r2SCAN predicts that NaCoGeO4 (space group P21/m) has a net spin moment of 0.00 μB per atom.
Boltzmann equation in PET-MAD, on a structure that the potential relaxed and DFT didn't predicts that actinium(III) oxide (space group Ia$\bar{3}$, #206) (temperature: 300) has a directionally averaged lattice contribution to the thermal conductivity at room temperature (MLFF + BTE) of 4.59 W/(m K), a maximum directional lattice thermal conductivity κ$_{lat}$ at room temperature (BTE with MLIP force constants) of 4.59 W/(m K), a κ$_{L}$ along the lowest-κ direction at room temperature (MLIP, BTE) of 4.59 W/(m K), a ratio of κ$_{L}$ along the most conductive direction to that along the least conductive at room temperature (Boltzmann transport, ML interatomic potential) of 1.00, an isotopically pure mean κ$_{L}$ at room temperature (MLIP, BTE) of 4.59 W/(m K) and a mean relative phonon linewidth at room temperature (BTE, machine-learning potential) of 2.75 %.
r2SCAN gives tetragonal strontium iron molybdate (space group I4/m, #87) an atomic volume of 12.2 Å³ per atom. As measured, Sr2FeMoO6 (I4/mmm) has a volume of 12.28 Å³/atom (diffraction).
r2SCAN with the coupling to phonons gives NbV$_{2}$ intermetallic (space group Fd$\bar{3}$m, #227) (spin-orbit: if heavy) a γ (r2SCAN, with SOC correction if any) of 34.06 mJ/(mol K²).
r2SCAN+U predicts that vanadium molybdenum oxide (V$_{2}$Mo$_{2}$O$_{11}$) (space group C2/m, #12) has an ε$_{∞}$ of 5.70, a wavenumber of the softest optical phonon of -157 cm-1, a highest Γ-point phonon frequency including LO–TO splitting of 1077 cm-1, a maximum refractive index n over all polarization directions of 2.59 and a largest principal Born effective charge of Mo of 11.51 e.
r2SCAN gives the (10$\bar{1}$4) facet of holmium tantalum carbide (HoTaC$_{2}$) (space group R$\bar{3}$m, #166) a surface energy of 1.40 J m⁻².
HSE06 gives BaPdC2 (space group P41) a calculated VBM–CBM gap of 1.76 eV.
Boltzmann equation in r2SCAN gives Mg$_{7}$Ge$_{2}$Bi$_{2}$ (space group P$\bar{4}$m2, #115) (temperature: 300) a κ$_{l}$,avg at room temperature (r²SCAN) of 1.26 W/(m K), a minimum principal component of κ$_{ph}$(300 K) from the BTE at the r²SCAN level of 0.96 W/(m K), a ratio of maximum to minimum directional lattice thermal conductivity at room temperature from the Boltzmann transport equation with the r2SCAN functional of 1.46, a mean phonon Γ/ω at room temperature (r2SCAN BTE) of 2.44 % and a r2SCAN BTE coherent share of κ$_{lat}$ at room temperature of 23.13 %.
HSE06 gives calcium dioxide (space group I4$_{1}$/acd, #142) a calculated VBM–CBM gap of 5.10 eV.
r2SCAN+U gives PbFe2O4 (space group Pnma) a formation enthalpy of -1.49 eV per atom.
r2SCAN, from the optical spectrum predicts that HfZrCu intermetallic (space group I4mm, #107) (wavelength: 633, thickness: 10) has a free-carrier plasma frequency ω$_{p}$ of 3.59 eV.
a fit to the RPA's screening (on r2SCAN's bands) predicts that Zn2SeS (space group P-4m2) has a range-separation parameter of the model dielectric function of 1.26 Å⁻¹.
r2SCAN+rVV10 gives K2CaTe2 (space group I41/acd) a theoretical density of 2.97 g/cc, an energy relative to competing phases of 86 meV per atom and a cohesion energy of 3.22 eV per atom.
r2SCAN+rVV10 gives the (2-1-14) surface of Bi2Mg6Al3SbTe6 (space group P31m) a surface energy of 0.51 J m⁻².
r2SCAN, intrinsic part, bands filled at 300 K predicts that Ru$_{2}$Ir$_{3}$Be intermetallic (space group P4/mmm, #123) has a collinear spin Hall conductivity from r2SCAN with spins parallel to the spin current of 67 ħ/e S/cm and a spin Hall conductivity σ$_{SH}$ from the r2SCAN meta-GGA of 543 ħ/e S/cm.
r2SCAN predicts that actinium gold arsenide (Ac$_{3}$Au$_{3}$As$_{4}$) (space group I$\bar{4}$3d, #220) has a bulk elastic modulus of 78 GPa.
perturbation theory (r2SCAN) gives hafnium tin selenide (HfSn$_{2}$Se$_{4}$) (space group Pbam, #55) (temperature: 900, bands: hse06, carriers: electrons, doping: 19) a high-frequency dielectric constant ε$_{∞}$ used in the AMSET calculation of 9.1.
r2SCAN gives FeGe (space group Pnma) an upshift of the highest-wavenumber Raman line at 1% compressive linear strain of 16.3 cm-1.
r2SCAN predicts that scandium hafnium nitride (ScHf$_{2}$N$_{3}$) (space group I4/mmm, #139) has a formation enthalpy of -2.04 eV per atom.
r2SCAN gives strontium platinum phosphide (Sr$_{3}$Pt$_{3}$P$_{8}$) (space group I$\bar{4}$3m, #217) a net spin moment of 0.00 μB per atom.
HSEsol predicts that scandium orthoaluminate (space group R3m, #160) has a formation enthalpy of -3.50 eV per atom.
PBEsol predicts that the (100) surface of Li2Au (space group Fm-3m) has a surface energy of 0.37 J m⁻².
r2SCAN+rVV10 gives dilithium acetylide (space group P6$_{3}$/mmc, #194) a theoretical density of 1.30 g/cc, an energy relative to competing phases of 120 meV per atom and a cohesion energy of 4.63 eV per atom. Experimentally, Li2C2 (orthorhombic, Immm) has a density of 1.3 g/cm³.
r2SCAN+rVV10 predicts that MgInSb (space group P4/nmm) has a shear modulus μ of 18 GPa and a tensile modulus of 46 GPa.
G0W0@r2SCAN gives bismuth tantalum selenide (BiTaSe$_{2}$) (space group P$\bar{6}$m2, #187) a G0W0 quasiparticle lifetime of electrons 2 eV above the Fermi level of 8.5 fs, an electron IMFP at 2 eV (G0W0) of 4.0 nm, an electron IMFP at 5 eV (G0W0) of 1.3 nm, an inelastic lifetime τ of 2 eV holes in the G0W0 approximation of 15.4 fs and a hole IMFP at 2 eV (G0W0) of 9.1 nm.
r2SCAN gives rock-salt CaTe (space group Fm-3m) an atomic volume of 32.5 Å³ per atom. When it is measured, the volume is 31.93 Å³/atom (diffraction).
r2SCAN gives Mg$_{2}$Si$_{5}$O$_{12}$ (space group I222, #23) a theoretical density of 2.38 g/cc, an energy relative to competing phases of 48 meV per atom and a cohesion energy of 6.20 eV per atom.
r2SCAN gives SnGe$_{2}$O$_{6}$ (space group C2/c, #15) a net spin moment of 0.00 μB per atom.
r2SCAN predicts that Co2Si-type dinickel germanide has a bulk elastic modulus of 185 GPa.
r2SCAN+rVV10 gives Mo2C8O2NCl4 (space group Amm2) an atomic volume of 14.1 Å³ per atom.
r2SCAN+U predicts that the (10-3) surface of CrHfSbO6 (space group P21/c) has a surface energy of 1.37 J m⁻².
r2SCAN predicts that Ca$_{2}$InGa$_{2}$GeSi$_{2}$O$_{12}$F (space group P2$_{1}$/m, #11) has a theoretical density of 4.49 g/cc, an energy relative to competing phases of 27 meV per atom and a cohesion energy of 5.54 eV per atom.